DFT results

At the HISS level, a (100) thin film of GdVO$_{4}$ (gadolinium vanadate) (about 7 Å thick, with Se for the outermost O) shows a computed E$_{gap}$ of 2.01 eV.
At the rMS-RPBEl level, a (110) thin film of Sc-Au-Zn-Al compound ScAuZnAl (about 9 Å thick, with Cd for the outermost Zn) shows a computed E$_{gap}$ of 0.00 eV.
According to HSE06 hybrid DFT, the (0 1 0) surface plane of Rh-Pd compound RhPd$_{5}$ (Cmmm, no. 65) (17.4 Å film) has a computed E$_{gap}$ of 0.00 eV.
At the TM level, the (100) surface of Ca3Rh (Pnma) (7.6 Å film) shows a computed E$_{gap}$ of 0.00 eV.
At the HSE06 hybrid DFT level, the (1 0 1) surface plane of cesium ruthenium arsenide (CsRu$_{2}$As$_{2}$) (I4/mmm, no. 139) (11.6 Å film) shows a computed E$_{gap}$ of 0.00 eV.
According to HSE06 hybrid DFT, erbium iron silicide (ErFe2Si2) (#139) has a computed E$_{gap}$ of 0.00 eV.
At the r²SCAN+D3(BJ) level, the (1 0 0) surface plane of mercury zinc sulfide (Hg$_{2}$ZnS$_{3}$) (Cmc2$_{1}$, no. 36) (12.1 Å film) shows a computed E$_{gap}$ of 1.38 eV.
At the HSE06 hybrid DFT level, Nb2W8Mo (C2/m) shows a computed E$_{gap}$ of 0.00 eV.
At the HSE06 hybrid DFT level, the (0 1 0) surface plane of Ga$_{4}$Se$_{3}$Te$_{3}$ (Cm, no. 8) (6.1 Å film) shows a computed E$_{gap}$ of 2.23 eV.
At the r²SCAN+D3(BJ)+SOC level, the Nb-Ru-Al compound Nb$_{2}$Ru$_{3}$Al (P4/mmm, no. 123) shows a computed E$_{gap}$ of 0.00 eV.
At the HSE06 hybrid DFT level, the (0 1 0) surface plane of strontium indium germanide (Sr$_{3}$In$_{4}$Ge$_{2}$) (C2/m, no. 12) (4.6 Å film) shows a computed E$_{gap}$ of 0.00 eV.
According to optB88-vdW, the (1 1 0) surface plane of Hf-Zr-Cu compound HfZr$_{2}$Cu (P4/mmm, no. 123) (11.1 Å film) has a computed E$_{gap}$ of 0.00 eV.
At the rev-vdW-DF2 level, the (1 1 0) surface plane of In-Al-Bi compound InAlBi$_{2}$ (I$\bar{4}$2d, no. 122) (9.3 Å film) shows a computed E$_{gap}$ of 0.41 eV.
In the lab, bulk MgTiO3 (R-3) shows a band gap of 3.7 eV (298 K). At the r²SCAN+rVV10 level, the (1 0 0) surface plane of MgTiO$_{3}$ (magnesium titanate) (P$\bar{1}$, no. 2) (20.1 Å film) shows a computed E$_{gap}$ of 3.96 eV.
Measurements on bulk NaSbS2 (monoclinic, C2/c) find a band gap of 1.73 eV (powder, 300 K, UV-Vis diffuse reflectance). According to HSE06 hybrid DFT, the (001) surface of monoclinic NaSbS2 (C2/c) (8.5 Å film) has a computed E$_{gap}$ of 1.43 eV.
At the HISS level, the (001) surface of MgHgO2 (C2/c) (8.0 Å film) shows a computed E$_{gap}$ of 4.57 eV.
At the HSE06 hybrid DFT level, Sr4PBr5 (C2/m) shows a computed E$_{gap}$ of 2.92 eV.
According to HSE06 hybrid DFT, cadmium magnesium zinc oxide (CdMgZnO$_{3}$) (Cmc2$_{1}$, no. 36) has a computed E$_{gap}$ of 2.30 eV.
According to rev-vdW-DF2, the (1 0 1) surface plane of Sr-Cu-Sn compound SrCu$_{4}$Sn$_{2}$ (I4/mcm, no. 140) (8.4 Å film) has a computed E$_{gap}$ of 0.00 eV.
At the HSE06 hybrid DFT level, the (1 0 0) surface plane of Mg-Pt-Ga compound MgPtGa$_{3}$ (I4mm, no. 107) (7.6 Å film) shows a computed E$_{gap}$ of 0.00 eV.
At the r2SCAN meta-GGA level, Hf$_{4}$ZrC$_{2}$N$_{3}$ (I4mm, no. 107) shows a computed E$_{gap}$ of 0.00 eV.
At the HSE06 hybrid DFT level, cobalt platinum boride (CoPtB$_{2}$) (C2/m, no. 12) shows a computed E$_{gap}$ of 0.00 eV.
According to HISS, the (1 0 0) surface plane of Ta-Pt compound Ta$_{5}$Pt (C2/m, no. 12) (14.4 Å film) has a computed E$_{gap}$ of 0.00 eV.
At the HISS level, the (1 1 0) surface plane of Rb-Na-Bi compound RbNa$_{2}$Bi (Fm$\bar{3}$m, no. 225) (11.3 Å film) shows a computed E$_{gap}$ of 0.55 eV.
According to HSE06 hybrid DFT, the (0 1 0) surface plane of Sc$_{2}$RuGeSi (C2/m, no. 12) (6.1 Å film) has a computed E$_{gap}$ of 0.00 eV.
According to HISS, the Zr-Nb-Mn compound ZrNbMn$_{4}$ (P$\bar{3}$m1, no. 164) has a computed E$_{gap}$ of 0.00 eV.
At the HSE06 hybrid DFT level, the (0 1 0) surface plane of SrTeO$_{4}$ (strontium tellurate) (P2/c, no. 13) (6.0 Å film) shows a computed E$_{gap}$ of 3.94 eV.
According to PBEsol+D3(BJ), Cs$_{2}$KRbMg$_{2}$Cd$_{2}$Sb$_{4}$ (Fmm2, no. 42) has a computed E$_{gap}$ of 0.28 eV.
According to MS-B86bl, a 2D sheet of zirconium tin telluride (ZrSnTe$_{4}$) (Cmc2$_{1}$, no. 36) (2 layers) has a computed E$_{gap}$ of 0.47 eV.
Experiment gives MnS2 (Pa-3) a band gap of 2.0 eV (approximate value quoted from Zhou et al.). At the PBEsol+DMFT level, MnS$_{2}$ (manganese disulfide) (P$\bar{3}$m1, no. 164) shows a computed E$_{gap}$ of 0.00 eV.
At the HSE06 hybrid DFT level, hafnium chromium arsenide (HfCrAs) (P$\bar{6}$2m, no. 189) shows a computed E$_{gap}$ of 0.00 eV.
At the optB88-vdW level, the Sc-Ni-Zn-Al compound ScNiZnAl (Imm2, no. 44) shows a computed E$_{gap}$ of 0.00 eV.